Calculated properties

Formula, Symmetry, System, Method, Remark, Result, experiment
V3CuYO8, P3m1, -, PBE+U, -, maximum site-projected spin moment 1.090 μB, -
SrV3O6, R3m, -, r2SCAN, -, maximum site-projected spin moment 1.650 μB, -
Y2Mn2AlB2, C2/c, -, PBE, -, maximum site-projected spin moment 0.000 μB, -
ZnMn2O4 (zinc manganite), Imma, "+1% biaxial strain in the (001) plane, other dimensions held", LDA, -, maximum site-projected spin moment 4.511 μB, -
CsNiCl3 (cesium nickel chloride), P63/mmc, -1.2% uniaxial strain along [0001], r2SCANh, -, maximum site-projected spin moment 1.633 μB, "unstrained CsNiCl3 (P63/mmc): ordered moment 1.04 μB (for Ni, neutron scattering)"
Fe2SiO4 (iron orthosilicate), Fmm2, +6.75% shear strain between [010] and [100], PBE, -, maximum site-projected spin moment 3.425 μB, "unstrained Fe2SiO4 (olivine, Pnma): ordered moment 4.27 μB (for Fe, 40 K, neutron powder diffraction)"
AlNiY3S7, P63, "+2% biaxial strain in the (0001) plane, other dimensions held", PBE, not the ground state; doubtful, maximum site-projected spin moment 0.123 μB, -
ilmenite-type manganese titanate, -, -, PBEsol, -, maximum site-projected spin moment 4.228 μB, "ordered moment 4.55 μB (trigonal, for Mn, 4.2 K)"
MnFeB8, P2/m, -, revPBE, -, maximum site-projected spin moment 0.557 μB, -
VO (vanadium monoxide), R-3m, -, PBE+U, -, maximum site-projected spin moment 2.501 μB, -
YFeO3 (yttrium orthoferrite), R3c, -, PBE, -, maximum site-projected spin moment 3.693 μB, -
Fe3Mo3C, Fd-3m, -, PBE, -, maximum site-projected spin moment 1.020 μB, -
PbCr2GeI2, -, freestanding sheet, PBEsol, -, maximum site-projected spin moment 3.630 μB, -
Fe6LuKO8, R-3, -, r2SCAN, -, maximum site-projected spin moment 3.620 μB, -
VZnAgO4, P4122, -, PBE+U, -, maximum site-projected spin moment 0.000 μB, -
NiCoSi, F-43m, -, PBEsol, doubtful, maximum site-projected spin moment 0.973 μB, -
Ni5BaAs3, Cmcm, -, PBE, -, maximum site-projected spin moment 0.000 μB, -
cubic double perovskite MoMnSr2O6, Fm-3m, -, HSE06, -, maximum site-projected spin moment 4.014 μB, "MoMnSr2O6 (P21/c): ordered moment 4.17 μB (for Mn, 1.8 K, neutron powder diffraction)"
BiNiSc, F-43m, on the lattice of ScNiSb, PBEsol, -, maximum site-projected spin moment 0.000 μB; VRH Poisson's ratio 0.276; isotropic aggregate VP 4.916 km s⁻¹; isotropic aggregate VS 2.736 km s⁻¹; Debye temperature from elastic wave velocities 344.1 K, -
ZnNiSc2, P63cm, -, PBE, -, maximum site-projected spin moment 0.000 μB, -
TiNbPb2O6, P4/mmm, -, HSE03, "doubtful: a missing or small moment may come from starting with too little spin, or none", maximum site-projected spin moment 0.000 μB, -
GaFeO3, R-3, -, PBE, -, maximum site-projected spin moment 3.672 μB, "GaFeO3 (Pc2_1n, Pna21): ordered moment 3.9 μB (for Fe, Fe1 site)"
Ti2NbHfO8, C222, -, TPSS, -, maximum site-projected spin moment 0.296 μB, -
spinel ZnCr2S4, Fd-3m, "-1.5% uniaxial strain along [001], other dimensions held", PBE, -, maximum site-projected spin moment 2.666 μB; E_strained − E_unstrained 1.693 meV atom⁻¹; σ_uniaxial (tensile > 0) -2.021 GPa, -
Ta2V2Zn2O9, P-3c1, -, PBE+U, -, maximum site-projected spin moment 2.630 μB, -
Hf2FeO5, Cmcm, -, PBE+U, -, maximum site-projected spin moment 3.750 μB, -
MnNBr, P-6m2, at 3 GPa, r2SCANh, not the ground state, maximum site-projected spin moment 4.472 μB, -
Mn3NiLi2O8, R-3m, -, PBE+U, not the ground state, maximum site-projected spin moment 2.845 μB, "LiNi0.5Mn1.5O4 (P4332): ordered moment 2.8 μB (for Mn, at 5 K, by neutron diffraction, on a powder)"
V2Cr2BaO8, P1, -, PBE+U, -, maximum site-projected spin moment 3.020 μB, -
VTiHf2O8, P2/m, -, PBE, -, maximum site-projected spin moment 1.003 μB, -
CrNiAgO4, P21/m, -, PBE+U, -, maximum site-projected spin moment 1.790 μB, -
MnHfPb2O6, P4mm, -, r2SCAN, -, maximum site-projected spin moment 2.890 μB, -